Calculated properties

With GGA-PBEsol, we obtain for paraelectric LiNbO₃ a relative energy vs. the R3c polymorph of 26.47 meV/atom.

Calculations on the W-Mo-Cu-Al compound WMoCuAl₅ (space group P4/mmm) (+3% (110) biaxial strain) with GGA-PBE yield a mean atomic volume of 16 Å³ per atom.

With GGA-PBEsol, we obtain for HfTa₄C₅ (hafnium tantalum carbide) (space group Immm) a density of states within about 0.2 eV of the Fermi energy of 0.266 states/eV per atom.

With GGA-PBEsol, we obtain for the Pt-Ag compound Pt₃Ag (space group Cmmm) a cell parameter a of 5.561 Å, a b-axis lattice constant of 7.991 Å, a unit-cell parameter c of 2.748 Å, a crystal density of 18.85 g/cm^3 and a nearest-neighbor distance averaged over all atoms of 2.748 Å.

Calculations on SnO (space group Pmn21) with LDA yield a relative energy vs. the P4/nmm polymorph of 104.4 meV/atom, an isotropic shear modulus μ (Hill approximation) of 15.16 GPa, a VRH Young's modulus of 37.87 GPa and a polycrystalline Poisson's ratio ν (Hill average) of 0.249.

With PBE+D3(BJ), we obtain for InGaS₂ (indium gallium sulfide) (space group P3m1) a crystal density of 4.326 g/cm^3, a nearest-neighbor distance averaged over all atoms of 2.445 Å, a cell parameter a of 3.731 Å, a unit-cell parameter c of 31.68 Å and a ⟨d⟩ from the S site to its 3 NNs of 2.445 Å.

With GGA-PBE, we obtain for Ta2CuAl (space group Pmmm) a longitudinal sound speed in the polycrystalline material of 4.670 km/s, an aggregate shear-wave velocity VS of 2.396 km/s and a ΘD (elastic) of 317.1 K.

Calculations on InGaAl₂N₄ (indium gallium aluminum nitride) (space group Cm) (uniaxial strain ∥ [010]: +2.4%, transverse dimensions constant) with GGA-PBEsol yield a nearest-neighbor distance averaged over all atoms of 1.941 Å, a shortest Ga nearest-neighbour distance of 1.933 Å and a maximum first-shell bond length around gallium of 2.021 Å.

Calculations on Lu₂TaNbO₈ (lutetium tantalum niobium oxide) (space group P2) (+1.2% (010) biaxial strain) with MACE-MPA-0 (machine-learned potential) yield an elastic strain energy of 3.178 meV/atom and an average in-plane stress (tensile positive) of 3.442 GPa.

Calculations on a 2D sheet of VNbS₄ (vanadium niobium sulfide) (uniaxial ε = +2% along the shortest lattice translation) with LDA yield a total magnetic moment per atom of 0.0 Bohr magnetons per atom.

With PET-OMAD-S+D3(BJ) (machine-learned potential), we obtain for α-cristobalite-like CO₂ (space group P4₁2₁2) (+1.5% strain applied along the [001] axis) a mean atomic volume of 8 Å³ per atom. In experiments on unstrained CO2 (Pa-3), the volume is 14.82 Å³/atom (150 K, diffraction).

Calculations on a sheet of Nb2WMoS6Se2 (+0.75% biaxial strain in its plane) with GGA-PBEsol yield an electron work function of 6.0 eV.